First-principles data

Task: estimate the r2SCAN+U+rVV10 result for NaFeBr4 (space group P212121).
Answer: density 3.68 g/cm3 and formation energy with respect to competing phases 22 meV atom⁻¹

Q: What does r2SCAN meta-GGA give for Ca2FeCu2ZnAs4 (space group P3m1)?
A: The formation energy from the elements is -0.58 eV/atom.

Q: What does PBEsol+DMFT at 600 K with a fixed double counting, paramagnetic give for Hf3ZrCrFeAl6 (space group R3m)?
A: The computed paramagnetic-phase band gap from dynamical mean-field theory is 0.0 eV, the instantaneous local moment (DFT+DMFT) is 3.31 μB and the long-time local moment from DMFT is 2.87 μB.

Measurements on Ag2Se (P212121) find a band gap of 0.2 eV (polycrystal).
Q: What does HSE06 hybrid DFT give for disilver selenide (space group P42/m) (no spin)?
A: The computed E_gap is 1.87 eV.

Q: What does r2SCAN+rVV10 give for Ge2WO7 (space group P21)?
A: The volume per atom is 10.2 A^3/atom.

Task: estimate the r2SCAN+rVV10 result for LiAgAl2Te4 (space group I-4).
Answer: magnetization M 0.00 μ_B/atom

Q: What does r2SCAN+rVV10 give for FeRh7Bi16 (space group P1)?
A: The K0 is 91 GPa.

Q: What does PBE0 give for Ba4TiIr2O12 (space group R-3m)?
A: The volume per atom is 13.6 A^3/atom.

Task: estimate the DFT (PBEsol) result for Co2Ni6Cu2H5 (space group P-3m1).
Answer: density 8.62 g/cm3, formation energy with respect to competing phases 41 meV atom⁻¹ and electronic DOS g(EF) 0.59 per eV per atom

Q: What does HSE06 hybrid DFT give for BeWN2 (space group P63mc)?
A: The computed E_gap is 1.88 eV.

Q: What does r2SCAN+U give for SrGdMnFeO6 (space group P21)?
A: The volume per atom is 11.3 A^3/atom.

Q: What does r2SCAN+rVV10 give for TiMnAuP (space group P4/nmm)?
A: The formation energy from the elements is -0.76 eV/atom.

Task: estimate the HSE06 hybrid DFT result for MgZrN2 (space group R-3m).
Answer: computed direct band gap 3.21 eV, density 5.24 g/cm3 and formation energy with respect to competing phases 10 meV atom⁻¹

Q: What does r2SCAN+rVV10 give for BPF6 (space group Cm)?
A: The formation energy from the elements is -2.59 eV/atom.

Task: estimate the r2SCAN meta-GGA result for sodium hexafluoroniobate(V) (space group Fm-3m).
Answer: volume per atom 18.2 A^3/atom

As measured, Mg3Al2Si3O12 (Ia-3d) has a band gap of 8.7 eV (pyrope, 300 K, normal-incidence specular reflectance).
Q: What does HSE06 hybrid DFT give for pyrope garnet Mg3Al2Si3O12?
A: The computed E_gap is 7.06 eV.

Q: What does r2SCAN+rVV10 give for UReO6 (space group P4/mmm)?
A: The density is 6.97 g/cm3, the formation energy with respect to competing phases is 203 meV atom⁻¹, the crystal binding energy relative to isolated atoms is 6.19 eV/atom and the electronic DOS g(EF) is 0.31 per eV per atom.

Task: estimate the r2SCAN meta-GGA result for a Sr2IrO5(102) slab (space group Pnma).
Answer: surface energy per unit area 0.87 J/m²

Q: What does DFT (PBEsol) give for Sc3Nb4FeC8 (space group R-3m)?
A: The formation energy from the elements is -0.44 eV/atom.

Task: estimate the r2SCAN meta-GGA result for Zn3RuO5 (space group Pmma).
Answer: magnetization M 0.00 μ_B/atom

Task: estimate the r2SCAN meta-GGA result for magnesium selenide (space group P42/mmc).
Answer: volume per atom 25.7 A^3/atom

Task: estimate the r2SCAN+U+rVV10 result for LiCuO2 (space group C2/m).
Answer: formation energy from the elements -1.24 eV/atom

Q: What does r2SCAN meta-GGA give for the (0001) surface of Ta3CN (space group P3m1)?
A: The surface energy per unit area is 2.26 J/m².

Task: estimate the HSE06 hybrid DFT result for KBC2O6 (space group C2).
Answer: computed E_gap 7.62 eV